Crystal; Space group; Case; Functional; Remark; Calculated band gap [eV]; measured
MoSnSSe3; Cm; -; HSE06 hybrid DFT; -; 0.0; -
Pb2Mg2SSe3; P4mm; +3% biaxial strain in the (110) plane; M06-SX; -; 1.6; -
orthorhombic CSe₂; Pbcn; -; HSE06 hybrid DFT; -; 2.8; -
tetragonal MgNiPtIn; P4/mmm; -; GGA-PBEsol; -; 0.0; -
orthorhombic V₄WCr₃N₄; Amm2; -; HSE06 hybrid DFT; -; 0.0; -
orthorhombic Ag₂TiS₂Te; Cmc2₁; -; r²SCAN+rVV10; -; 0.9; -
B2 MnNi; Pm-3m; -; HSE06 hybrid DFT; -; 0.0; MnNi (L1_0, P4/mmm): band gap 0 eV (a metal, no gap)
trigonal TiMoTaO₆; P3̄1c; +1.5% uniaxial strain along [11-20]; PBEsol+DMFT; -; 1.7; -
triclinic Ag₂AlFeCl₆I₂; P1; spins ferromagnetic; r2SCAN meta-GGA; -; 1.3; -
Ga2ScAl3N4P2; Cm; +2% biaxial strain in the (001) plane; HSE06 hybrid DFT; -; 0.8; -
monoclinic C₆H₆INO; P2₁; -; HSE06+D3(BJ); -; 4.4; -
tetragonal Hf₄NbC₅; I4/m; -; HISS; -; 0.0; -
tetragonal Ti₃Cu₄; I4/mmm; -2.4% uniaxial strain along [001]; r2SCAN meta-GGA; -; 0.0; -
BaLa5S8; I-4; -; TM; -; 0.0; -
Cd2Zn4S2TeSe3; Cm; +2% uniaxial strain along [001]; r2SCAN meta-GGA; -; 1.2; -
TaRu4NiAl2; R-3m; -; HSE06 hybrid DFT; -; 0.0; -
triclinic C₄H₁₂F₄O₂Te₂Pb₂; P1̄; at 4.5 GPa; r²SCAN+rVV10+SOC; -; 3.3; -
Ga2SeS; Cm; -3% uniaxial strain along [100]; DSH; doubtful: the step to a band edge, which was taken from another method's bands, may not hold here; 2.3; -
ZrIr; Pmma; -; GGA-PBEsol; -; 0.0; -
CaPdCl4; I4/mcm; -; HSE06 hybrid DFT; -; 2.4; -
In2Ga5P5Sb2; R3m; at 1 GPa; GGA-PBEsol; -; 0.0; -
CoRh3Cu4Al8; Imm2; -0.75% biaxial strain in the (001) plane; HSE06 hybrid DFT; -; 0.0; -
orthorhombic BaCr₂O₅; Pmmn; +4.5% uniaxial strain along [001]; HSE06 hybrid DFT; -; 2.8; -
monoclinic Rb₃NbSe₃Te; Cc; -; HSE06 hybrid DFT; -; 2.5; -
tetragonal Sc₂CrAu₉; P4/mmm; -; vdW-DF2; -; 0.0; -
ScB4N5; Imm2; -; HSE12s; -; 1.3; -
Ti2PtNiCu2Al2; P-4m2; -; HSE06 hybrid DFT; -; 0.0; -
hexagonal Ge₄SiC₃; P6̄m2; -; HSE06 hybrid DFT; -; 0.7; -
orthorhombic AgCd₂GaS₄; Pmn2₁; -1.5% biaxial strain in the (001) plane; PBEsol+D3(BJ); -; 1.0; unstrained AgCd2GaS4 (Pmn21): band gap 2.28 eV (single crystal, 297 K, optical absorption edge)
tetragonal Sr₂PtCoSi₂; P4̄m2; -1.6% biaxial strain in the (001) plane; HSE06 hybrid DFT; -; 0.0; -
tetragonal AlNb₄Mo₅; P4/mmm; -; HSE06 hybrid DFT; -; 0.0; -
tetragonal Ba₂TlO₃F; P4/nmm; -; LAK; -; 0.6; -